Simulation summary

With EAM (force field), we obtain for B11 TiAg in P4/nmm (-1.5% biaxial strain in the (001) plane) an average volume per atom of 17.6 Å3/atom. Experimentally, unstrained TiAg (P4/mmm) has a volume of 17.17 Å³/atom (diffraction).

Calculations on layered lithium cobalt dioxide in R3̄m (at 6 GPa) with WC yield an average volume per atom of 7.8 Å3/atom. Experimentally, LiCoO2 (R-3m) at ambient pressure has a volume of 8.06 Å³/atom (diffraction).

Calculations on trigonal barium silicide with PBEsol yield an average volume per atom of 24.4 Å3/atom. Experiment gives it a volume of 25.20 Å³/atom (diffraction).

Calculations on wurtzite zinc monoselenide in P6₃mc with PBE+D3 yield an average volume per atom of 22.9 Å3/atom. When it is measured, the volume is 22.39 Å³/atom (diffraction).

Calculations on common salt (+0.8% [110] uniaxial strain) with PBE+D3(BJ) yield an average volume per atom of 22.1 Å3/atom. In the lab, unstrained NaCl (Fm-3m) shows a volume of 21.99 Å³/atom (293 K, diffraction).

With revTPSS, we obtain for rutile tin(IV) oxide (biaxially strained by -3% in the (001) plane) an average volume per atom of 12.0 Å3/atom. Experimentally, unstrained SnO2 (P42/mnm) has a volume of 11.91 Å³/atom (diffraction).

Calculations on NaNCO in R3m with PBE yield an average volume per atom of 14.8 Å3/atom. As measured, NaNCO (R3m) has a volume of 13.93 Å³/atom (diffraction).

Calculations on Ti3AlB in Pm-3m with PBE yield an average volume per atom of 15.6 Å3/atom.

With optB88-vdW, we obtain for AlBN₂ in P4̄m2 (biaxially strained by -2% in the (110) plane) an average volume per atom of 8.0 Å3/atom.

With LAK, we obtain for cubic antiperovskite Ca₃NSb an average volume per atom of 23.4 Å3/atom. When Ca3NSb (Pm-3m) is measured, the volume is 22.87 Å³/atom (diffraction).

Calculations on thallium bismuth diselenide in C2/m with rev-vdW-DF2 yield an average volume per atom of 30.5 Å3/atom.

With LDA, we obtain for H₂CdO₂ in P3̄m1 (biaxially strained by -1.6% in the (0001) plane) an average volume per atom of 9.0 Å3/atom. Measurements on unstrained H2CdO2 (Cm) find a volume of 9.85 Å³/atom (diffraction).

With PBEsol, we obtain for CoRhAl3 in P3m1 an average volume per atom of 14.3 Å3/atom.

Calculations on rock-salt lithium chloride (biaxially strained by +1.2% in the (001) plane) with PBE yield an average volume per atom of 17.3 Å3/atom. Measurements on unstrained LiCl (Fm-3m) find a volume of 17.00 Å³/atom (diffraction).

Calculations on SrGaSiH in P3m1 with PBEsol yield an average volume per atom of 18.1 Å3/atom. In the lab, it shows a volume of 19.00 Å³/atom (diffraction).

With PBE, we obtain for CdZn₂Se₂Te in P3m1 an average volume per atom of 27.4 Å3/atom.

With r2SCAN, we obtain for TaMo₂Pt in P4₂/mmc an average volume per atom of 16.1 Å3/atom.

Calculations on SnSiO4 in I41/a with rigid-ion Morse (force field) yield an average volume per atom of 10.1 Å3/atom.

With AM05, we obtain for Ag₃Cu₃Sn₂ in P6̄m2 an average volume per atom of 16.1 Å3/atom.

With r2SCAN, we obtain for B2 TiRe an average volume per atom of 14.9 Å3/atom. Experimentally, it has a volume of 14.95 Å³/atom (diffraction).

With LAK, we obtain for YAg₂Sn in Fm3̄m an average volume per atom of 22.7 Å3/atom.

With PET-MAD-S 1.6 (machine-learned potential), we obtain for LuBi₂O₄Cl in P4/mmm an average volume per atom of 16.4 Å3/atom. Experiment gives it a volume of 16.18 Å³/atom (diffraction).

With PET-OMAD-S (machine-learned potential), we obtain for AlGa3P4 in P-43m an average volume per atom of 20.2 Å3/atom.

Calculations on Al₂BAs₃ in I4̄m2 with PET-MAD-S 1.6 (machine-learned potential) yield an average volume per atom of 19.7 Å3/atom.